First-principles data

At the BEEF-vdW level, a (110)-oriented surface of MgAg₈Sn₂ (C2/m) (slab thickness = 11.8 Å) shows a calculated band gap of 0.00 eV.
At the DFT-r2SCAN level, a (110)-oriented surface of Li₄IrO₄ (I4/m) (slab thickness = 10.1 Å) (remark: not the ground state; doubtful: two programs disagree under PBEsol) shows a calculated band gap of 1.04 eV.
At the DFT-PBEsol level, Y₃CuZn₂ (P4/mmm) shows a calculated band gap of 0.00 eV.
At the DFT-r2SCAN level, a (0001)-oriented surface of PdAg₃ (P6₃/mmc) (slab thickness = 11.6 Å) shows a calculated band gap of 0.00 eV.
At the SOGGA level, CaSn₂Bi₂ (R3̄m) shows a calculated band gap of 0.00 eV.
At the DFT-HSE06 level, a (100)-oriented surface of Mn₃Pd₇ (C2/m) (slab thickness = 13.6 Å) (remark: not the ground state) shows a calculated band gap of 0.00 eV.
According to DFT-HSE06, a (110)-oriented surface of RbAg₃Se₂ (C2/m) (slab thickness = 8.3 Å) has a calculated band gap of 2.20 eV.
According to HSEsol, a (010)-oriented surface of Al₄PAsSb₂ (Cm) (slab thickness = 6.2 Å) has a calculated band gap of 0.72 eV.
According to DFT-HSE06, delafossite CuGaO2 (R-3m) has a calculated band gap of 2.47 eV. Experiment gives it a band gap of 2.55 eV (powder, optical absorption).
At the HISS level, a (100)-oriented surface of UCuBi₂ (P4/nmm) (slab thickness = 6.8 Å) (remark: not the ground state) shows a calculated band gap of 0.00 eV.
According to DFT-r2SCAN, Nb3VIr4 (I4/mmm) has a calculated band gap of 0.00 eV.
At the DFT-HSE06 level, CdZn₄S₂Te₃ (Cm) shows a calculated band gap of 1.84 eV.
At the HSE03+SOC level, HgTl (Pm3̄m) shows a calculated band gap of 0.00 eV.
According to HISS+SOC, CaLaS₂ (P4/mmm) has a calculated band gap of 0.00 eV.
At the DFT-HSE06 level, BaZn₂AlSn (I4mm) shows a calculated band gap of 0.00 eV.
According to DFT-r2SCAN, a (001)-oriented film of FeCo₆Ni₂ (~10 Å thick, indexed on the ordered crystal's axes, outermost Co replaced by Mn) has a calculated band gap of 0.00 eV.
According to HSEsol, the (001) surface of monoclinic NaSbS2 (C2/c) (8.5 Å film) has a calculated band gap of 1.32 eV. As measured, bulk NaSbS2 (monoclinic, C2/c) has a band gap of 1.73 eV (powder, 300 K, UV-Vis diffuse reflectance).
At the DFT-r2SCAN level, Pb₄SSeTe₂ (Cm) shows a calculated band gap of 0.78 eV.
At the DFT-HSE06 level, a (100)-oriented surface of Sr₂MgBi₂ (Cmc2₁) (slab thickness = 9.7 Å) shows a calculated band gap of 0.71 eV.
According to LDA (VWN), a (010)-oriented film of VNi₂Ge (~8 Å thick, indexed on the ordered crystal's axes, outermost Ni replaced by Pt) has a calculated band gap of 0.00 eV.
At the r2SCAN0 level, ordered ZrTe₀.₅Se₁.₅ (Pmn2₁) shows a calculated band gap of 1.35 eV.
At the DFT-PBEsol level, TaRuCuPt₃ (R3m) shows a calculated band gap of 0.00 eV.
According to DFT-r2SCAN, IrCo₃ (P6̄m2) has a calculated band gap of 0.00 eV.
According to TPSSh, In3GaTe10 (Cm) has a calculated band gap of 1.36 eV.
At the DFT-r2SCAN level, RbLiPdF₆ (P312) shows a calculated band gap of 2.81 eV.
According to DFT-PBEsol, the (100) surface of In2TeS4 (I4/m) (3.6 Å film) has a calculated band gap of 0.00 eV.
At the N12-SX level, Hf₄N (Cmmm) shows a calculated band gap of 0.00 eV.
According to DFT-HSE06, the (100) surface of Ti2TaGe2 (P4/mbm) (13.5 Å film) has a calculated band gap of 0.00 eV.
At the HSE12s level, the (001) surface of MgHf2S4 (C2/m) (16.4 Å film) shows a calculated band gap of 0.00 eV.
According to DFT-HSE06, Ba12Al2Zn (I4/m) has a calculated band gap of 0.00 eV.
According to HISS, a (010)-oriented surface of Sc₃InGaN₅ (Imm2) (slab thickness = 9.0 Å) has a calculated band gap of 2.67 eV.
At the DFT-r2SCAN level, a (100)-oriented film of CuBiO₃ (~10 Å thick, indexed on the ordered crystal's axes, outermost Bi replaced by As) shows a calculated band gap of 0.00 eV.